Task: estimate the DFT (LDA) result for Sc3InC (Pm-3m, cubic) (at the lattice parameters of Ti3InC).
Answer: longitudinal speed of sound in a polycrystal 8.341 km/s, transverse speed of sound in a polycrystal 4.810 km/s and elastic Debye temperature 653.6 K

Q: What does DFT-PBEsol give for rock-salt BaSe (biaxially strained by +2% in the (001) plane)?
A: The longitudinal speed of sound in a polycrystal is 3.577 km/s, the transverse speed of sound in a polycrystal is 2.086 km/s and the elastic Debye temperature is 207.7 K.

Q: What does DFT-PBEsol give for ordered Hf0.75Ti0.25C (Pm-3m, cubic)?
A: The longitudinal speed of sound in a polycrystal is 6.706 km/s, the transverse speed of sound in a polycrystal is 4.084 km/s and the elastic Debye temperature is 591.5 K.

Q: What does PET-OMAD-S (machine-learned potential) give for LiAlGe (F-43m, cubic)?
A: The longitudinal speed of sound in a polycrystal is 5.924 km/s, the transverse speed of sound in a polycrystal is 3.623 km/s and the elastic Debye temperature is 457.8 K.

Task: estimate the PET-OMat-S (machine-learned potential) result for B2 MgAg.
Answer: longitudinal speed of sound in a polycrystal 4.105 km/s, transverse speed of sound in a polycrystal 2.182 km/s and elastic Debye temperature 274.3 K

Task: estimate the DFT-PBEsol result for ordered Mg0.5Zn0.5O (P4/mmm, tetragonal) (+4.5% shear, axes [001] and [100]).
Answer: longitudinal speed of sound in a polycrystal 7.543 km/s, transverse speed of sound in a polycrystal 4.251 km/s and elastic Debye temperature 663.8 K

Task: estimate the DFT-PBEsol result for antifluorite Rb2Se (Fm-3m, cubic) (biaxially strained by -1.2% in the (001) plane).
Answer: longitudinal speed of sound in a polycrystal 2.780 km/s, transverse speed of sound in a polycrystal 1.451 km/s and elastic Debye temperature 139.9 K

Task: estimate the PET-OMAD-S (machine-learned potential) result for L12 LaTl3.
Answer: longitudinal speed of sound in a polycrystal 2.544 km/s, transverse speed of sound in a polycrystal 1.298 km/s and elastic Debye temperature 143.0 K

Q: What does DFT-PBEsol give for O3-NaRhO2 (R-3m, rhombohedral) (biaxially strained by +2% in the (11-20) plane)?
A: The longitudinal speed of sound in a polycrystal is 5.793 km/s, the transverse speed of sound in a polycrystal is 3.277 km/s and the elastic Debye temperature is 486.7 K.

Q: What does DFT (LDA) give for TiV2B6 (R-3m, rhombohedral)?
A: The longitudinal speed of sound in a polycrystal is 11.38 km/s, the transverse speed of sound in a polycrystal is 7.285 km/s and the elastic Debye temperature is 1205 K.

Q: What does PET-OMAD-S (machine-learned potential) give for sphalerite ZnSe (2 GPa)?
A: The longitudinal speed of sound in a polycrystal is 4.427 km/s, the transverse speed of sound in a polycrystal is 2.247 km/s and the elastic Debye temperature is 268.8 K.
When ZnSe (F-43m) at ambient pressure is measured, the longitudinal speed of sound is 4.58 km/s, the transverse speed of sound is 2.46 km/s and the Debye temperature is 276 K.

Task: estimate the PET-OMAD-S (machine-learned potential) result for half-Heusler MgAuSn.
Answer: longitudinal speed of sound in a polycrystal 3.634 km/s, transverse speed of sound in a polycrystal 1.897 km/s and elastic Debye temperature 225.6 K

Q: What does PET-MAD-S 1.6 (machine-learned potential) give for vacancy-ordered double perovskite Rb2PtCl6 (Fm-3m) (on the lattice of Cs2PtCl6)?
A: The longitudinal speed of sound in a polycrystal is 2.019 km/s, the transverse speed of sound in a polycrystal is 1.235 km/s and the elastic Debye temperature is 129.7 K.

Q: What does PET-OMAD-S (machine-learned potential) give for Heusler HfPd2Al (Fm-3m, cubic) (8 GPa)?
A: The longitudinal speed of sound in a polycrystal is 4.567 km/s, the transverse speed of sound in a polycrystal is 1.669 km/s and the elastic Debye temperature is 227.2 K.
Experimentally, HfPd2Al (cubic Heusler, Fm-3m) at ambient pressure has a Debye temperature of 177 K (calorimetric, heat capacity).

Q: What does PET-OMAD-S (machine-learned potential) give for B2 RbBr?
A: The longitudinal speed of sound in a polycrystal is 2.695 km/s, the transverse speed of sound in a polycrystal is 1.533 km/s and the elastic Debye temperature is 156.9 K.
When RbBr (B1, Fm-3m) is measured, the longitudinal speed of sound is 2.58 km/s (polycrystal). When RbBr (Fm-3m) is measured, the Debye temperature is 131 K (calorimetric, low-temperature limit). When RbBr (NaCl structure, Fm-3m) is measured, the transverse speed of sound is 1.382 km/s (polycrystal, derived from elastic constants and density, VRH average).

Q: What does PET-OMAD-S (machine-learned potential) give for A15 Mo3Ge (Pm-3n)?
A: The longitudinal speed of sound in a polycrystal is 6.246 km/s, the transverse speed of sound in a polycrystal is 3.463 km/s and the elastic Debye temperature is 468.2 K.
As measured, it has a Debye temperature of 510 K (polycrystal, calorimetric, low-temperature specific heat).

Q: What does EAM (force field) give for Cu (Fm-3m, cubic)?
A: The longitudinal speed of sound in a polycrystal is 4.741 km/s, the transverse speed of sound in a polycrystal is 2.277 km/s and the elastic Debye temperature is 334.7 K.
When it is measured, the longitudinal speed of sound is 5010 m/s (298 K, rolled), the transverse speed of sound is 2325 m/s, or 2.325 km/s (293 K) and the Debye temperature is 347 K (compiled low-temperature limit).

Task: estimate the PET-MAD-S 1.6 (machine-learned potential) result for C15 LaPt2.
Answer: longitudinal speed of sound in a polycrystal 3.514 km/s, transverse speed of sound in a polycrystal 1.639 km/s and elastic Debye temperature 202.3 K
In experiments on it, the Debye temperature is 236 K.

Q: What does DFT-PBEsol give for Sc3Pt2Au (P-3m1, trigonal)?
A: The longitudinal speed of sound in a polycrystal is 4.158 km/s, the transverse speed of sound in a polycrystal is 1.919 km/s and the elastic Debye temperature is 246.2 K.

Q: What does DFT-PBEsol give for antifluorite Rb2S (Fm-3m) (+0.8% biaxial strain in the (001) plane)?
A: The longitudinal speed of sound in a polycrystal is 3.070 km/s, the transverse speed of sound in a polycrystal is 1.637 km/s and the elastic Debye temperature is 162.5 K.

Task: estimate the PET-OMAD-S (machine-learned potential) result for Ga4As3N (P-43m, cubic).
Answer: longitudinal speed of sound in a polycrystal 5.076 km/s, transverse speed of sound in a polycrystal 2.869 km/s and elastic Debye temperature 353.5 K

Task: estimate the GFN1-xTB (tight binding) result for ordered AlAs0.25P0.75 (P-43m, cubic).
Answer: longitudinal speed of sound in a polycrystal 6.615 km/s, transverse speed of sound in a polycrystal 3.633 km/s and elastic Debye temperature 434.2 K

Task: estimate the DFT-PBE result for γ-CuI.
Answer: longitudinal speed of sound in a polycrystal 3.223 km/s, transverse speed of sound in a polycrystal 1.611 km/s and elastic Debye temperature 176.1 K
When it is measured, the longitudinal speed of sound is 2.797 km/s (zincblende, single crystal, 300 K, Hill average of single-crystal constants, ultrasonic pulse) and the Debye temperature is 168 K (polycrystal, calorimetric, adiabatic calorimetry from 5 K).

Q: What does DFT-PBEsol give for HfV2B6 (R-3m)?
A: The longitudinal speed of sound in a polycrystal is 8.835 km/s, the transverse speed of sound in a polycrystal is 5.552 km/s and the elastic Debye temperature is 893.7 K.

Task: estimate the rigid-ion Morse (force field) result for rock-salt SrO (Fm-3m).
Answer: longitudinal speed of sound in a polycrystal 5.102 km/s, transverse speed of sound in a polycrystal 2.868 km/s and elastic Debye temperature 369.3 K
In the lab, it shows a longitudinal speed of sound of 5.817 km/s (rock salt, single crystal, 298 K, Hill average from single-crystal constants, ultrasonic pulse), a transverse speed of sound of 3.43 km/s (300 K, Hill average of single-crystal elastic constants) and a Debye temperature of 438.1 K (rock salt, 298 K, from elastic constants, Hill average of single-crystal elastic constants, ultrasonic pulse).

Task: estimate the DFT-PBEsol result for IrPt3 (Pm-3m, cubic).
Answer: longitudinal speed of sound in a polycrystal 4.592 km/s, transverse speed of sound in a polycrystal 2.244 km/s and elastic Debye temperature 306.1 K

Task: estimate the PET-OMAD-S (machine-learned potential) result for AuSb2 (Pa-3) (at 4 GPa).
Answer: longitudinal speed of sound in a polycrystal 3.644 km/s, transverse speed of sound in a polycrystal 1.591 km/s and elastic Debye temperature 186.2 K
When AuSb2 (Pa-3) at ambient pressure is measured, the Debye temperature is 152 K (from 197Au recoil-free fraction, Mössbauer recoil-free fraction).

Task: estimate the PET-OMAD-S (machine-learned potential) result for In4SbN3 (P-43m).
Answer: longitudinal speed of sound in a polycrystal 4.499 km/s, transverse speed of sound in a polycrystal 2.157 km/s and elastic Debye temperature 268.6 K

Q: What does DFT-PBEsol give for TiNbC2 (P4/mmm)?
A: The longitudinal speed of sound in a polycrystal is 9.405 km/s, the transverse speed of sound in a polycrystal is 5.684 km/s and the elastic Debye temperature is 854.4 K.

Task: estimate the DFT-PBEsol result for ZrScRu2 (P4/mmm).
Answer: longitudinal speed of sound in a polycrystal 5.812 km/s, transverse speed of sound in a polycrystal 3.076 km/s and elastic Debye temperature 403.5 K

Task: estimate the DFT-PBEsol result for Na3Sc2InS6 (C2/m, monoclinic).
Answer: longitudinal speed of sound in a polycrystal 5.516 km/s, transverse speed of sound in a polycrystal 3.196 km/s and elastic Debye temperature 388.6 K

Task: estimate the DFT-PBEsol result for Ti4CN3 (Pm-3m).
Answer: longitudinal speed of sound in a polycrystal 10.24 km/s, transverse speed of sound in a polycrystal 6.152 km/s and elastic Debye temperature 959.0 K